formula, symmetry, case, theory, remark, K0 [GPa], experimental value
cubic Al4MgO8Pb, F-43m, -, r2SCAN meta-GGA, -, 184, -
cubic AuPt, Pm-3m, -, r2SCAN meta-GGA, -, 202, -
cubic Ba2HgO6Te, Fm-3m, -, PET-OMat-S (machine-learned potential), -, 103, -
tetragonal CuIn8Mn2Ni, P422, -, MACE-MPA-0 (machine-learned potential), -, 57, -
Hf2Zr2VN5, R-3m, -, PET-OMat-S (machine-learned potential), -, 238, -
hexagonal tantalum nitride (TaN), P63/mmc, -, MACE-MPA-0 (machine-learned potential), -, 340, "TaN (P-6m2): bulk modulus 351 GPa (powder, in situ high-pressure X-ray diffraction)"
Sr2ScNbO6, P4/mmm, -, SevenNet-0 (machine-learned potential), -, 146, -
In2AlP3, P3m1, on the lattice of In2AlAs3, PET-OMAD-S (machine-learned potential), -, 41, -
orthorhombic AgCl3Li2, Immm, -, MACE-MPA-0+D3(BJ) (machine-learned potential), -, 42, -
cubic Bi2Cd2O7, Fd-3m, -, MACE-MPA-0 (machine-learned potential), -, 103, -
orthorhombic BaO6PbSnTi, Aem2, -, SevenNet-l3i5 (machine-learned potential), -, 47, -
tetragonal Fe3MnPd2Pt2, P4mm, -, PET-OMat-S (machine-learned potential), -, 155, -
B1 aluminum nitride, -, -, rev-vdW-DF2, -, 248, "bulk modulus 295 GPa (powder, diamond anvil cell equation of state)"
tetragonal Bi6In5Tl, P-4m2, -, DFT-LDA, -, 43, -
monoclinic Ge3Si2Sn, Cc, -, GFN1-xTB (tight binding), -, 75, -
diamond cubic silicon, -, -, DFT (PBE), -, 89, bulk modulus 98 GPa (diamond)
LiBaH3, Pm-3m, -, r2SCAN meta-GGA, -, 39, -
tetragonal NbO6SnSr2, P4/mmm, -, MACE-MPA-0 (machine-learned potential), -, 130, -
Sn2GeSi7, Imm2, -, GFN1-xTB (tight binding), -, 78, -
trigonal Ge7Pb, P3m1, -, PET-OMAD-S (machine-learned potential), -, 55, -
Na2GaAlO4, C2/m, -, SevenNet-l3i5 (machine-learned potential), -, 130, -
orthorhombic NbOTe, Pmn21, -, PET-OMat-S (machine-learned potential), -, 92, -
monoclinic Na2O3Ta, C2/m, -, PET-OMat-S (machine-learned potential), -, 89, -
CsCl-type AuY, -, -, PET-MAD-S 1.6 (machine-learned potential), -, 79, -
SrAl2Te4, I422, -, PET-OMat-S (machine-learned potential), -, 23, -
rhombohedral LiNaO6Ta2, R3, -, MACE-MPA-0 (machine-learned potential), -, 103, -
trigonal CHfN2Zr2, P3m1, -, PET-OMAD-S (machine-learned potential), -, 233, -
AlF7Na2Ni weberite, -, -, DFT (PBEsol), -, 69, -
tetragonal O6TeW, P4mm, -, PET-OMat-S (machine-learned potential), doubtful, 199, -
HgAgO, F-43m, -, DFT (PBE), -, 81, -
tetragonal Al3As2Sb, I-4m2, -, DFT-LDA, -, 67, -
rhombohedral Bi2SeTe2, R3m, -, DFT-LDA, -, 45, "Bi2SeTe2 (alloy, R-3m): bulk modulus 38.3 GPa (synchrotron powder diffraction)"